ferroelectric LiNbO3 (space group R3c), (11-20) surface, 5.1 Å film by HSE06@PBE → IP 7.5 eV
(100)-oriented tetragonal Cu3Sc surface (space group I4/mmm), 3.9 Å thick layer by DFT-LDA → workfunction 3.6 eV
MoS5SeW2, substitutional bromine on the sulfur site (site 4 of 5) in a sheet, substitution level 1/15 by DFT (PBEsol) (remark: doubtful) → IP 4.5 eV
wurtzite magnesium sulphide (space group P63mc) by r2SCAN meta-GGA → calculated E_gap 4.2 eV
(110)-oriented orthorhombic Ge2Si2TiV surface (space group F222), 8.4 Å thick layer by DFT (PBE) → ⟨dNN⟩ 2.507 Å, film thickness t from the outermost nuclear positions 7.644 Å, minimum interatomic distance 2.418 Å
Ge3Si5 (space group Pm), As substituting for Si (site 1 of 5), 1 in 20 by DFT (PBEsol) → substitution energy 0.5 eV
(010)-oriented orthorhombic HfN5Zr4 surface (space group Immm), 9.1 Å thick layer by vdW-DF (remark: doubtful) → DOS within ~0.2 eV of EF 0.460 states/eV per atom
Ni2GeSi (space group Pmc21), (010) surface, 5.8 Å film by DFT (PBE) → workfunction 4.3 eV
(110)-oriented tetragonal PbPdRuZn surface (space group P4mm), 6.8 Å thick layer by MACE-MPA-0 (machine-learned potential) → surface energy σ 0.7 J/m²
(11-20)-oriented rhombohedral Al2CS surface (space group R3m), 10.4 Å thick layer by HSE06 hybrid DFT → calculated E_gap 1.7 eV
CrFe (space group Pm-3m) by DFT (PBE) → magnetization M 0.9 μB/atom [experiment: Fe0.5Cr0.5 (alloy, Im-3m): saturation moment per atom = 0.93 μB (saturation magnetisation at 0 K)]
CdNiTe4Ti, neutral cadmium-on-tellurium antisite defect (next to 3 Ni and 3 Ti) in a sheet, periodic cell with 28 atoms by DFT (PBE) → thickness d from the bottommost to the topmost atom 10.83 Å, mean radial displacement of the defect's first coordination shell (positive outward) 0.060 Å, largest atomic shift in the host crystal 0.192 Å
orthorhombic BaO6PbSnTi (space group Imm2) by MACE-MPA-0 (machine-learned potential) → Voigt–Reuss–Hill shear modulus 34.22 GPa, Hill-averaged Young's modulus 86.54 GPa, Γ-point frequency of the computational cell's topmost phonon branch 750.7 cm-1, νH 0.264, polycrystalline longitudinal sound velocity 4.012 km s⁻¹, vt (polycrystal) 2.270 km s⁻¹
aluminum arsenide, (110)-oriented film, slab thickness of about 10 Å by DFT (PBE) → a-axis lattice constant 4.056 Å, unit-cell parameter b 5.736 Å, ⟨dNN⟩ 2.463 Å, thickness d from the bottommost to the topmost atom 8.544 Å
rhombohedral antimony tritelluride (space group R-3m), neutral tellurium-on-antimony antisite defect, (0001)-oriented, in-plane biaxial strain of -1%, supercell size 35 atoms by PBE+D3(BJ) (remark: doubtful) → net spin magnetization integrated over the cell 0.047 Bohr magnetons, largest on-site spin moment 0.005 Bohr magnetons
monoclinic Ga4SSe2Te3 (space group Cm) by SevenNet-0 (machine-learned potential) (remark: doubtful: it includes the strain energy of another functional's geometry) → formation energy per atom -0.3 eV/atom
orthorhombic HfN2Ti3 (space group Amm2) by PET-OMAD-S (machine-learned potential) (remark: without LO-TO splitting) → highest Γ-point phonon frequency 620 cm-1
(0001)-oriented trigonal stannic oxide surface (space group P3221), 6.3 Å thick layer by DFT-LDA → surface energy σ 1.3 J/m²
(0001)-oriented rh-indium sesquioxide surface, 12.3 Å thick layer by HSE06@PBE → EA 4.7 eV [experiment: In2O3 (Ia-3): electron affinity = 4.5 eV]
hexagonal zirconium mononitride (space group P63/mmc), neutral zirconium vacancy, periodic cell with 36 atoms by DFT (PBE) → DOS within ~0.4 eV of EF 0.269 states/eV per atom
SnS2, neutral S-on-Sn antisite in a sheet, 36-atom cell by DFT (PBE) → IP 6.9 eV
(001)-oriented rock-salt lead sulphide surface, 14.9 Å thick layer by DFT (PBE) → EA 3.5 eV [experiment: PbS (Fm-3m): electron affinity = 4.6 eV (300 K)]
(110)-oriented tetragonal Al2CoMn surface (space group P4/mmm), 5.9 Å thick layer by r2SCAN meta-GGA → magnetization M 1.0 μB/atom
rhombohedral AlInO3 (space group R3c), neutral oxygen vacancy, periodic cell with 40 atoms by r2SCAN meta-GGA → calculated largest spacing between adjacent energy levels near the Fermi level 2.056 eV, calculated E_gap (HOMO-LUMO) 2.056 eV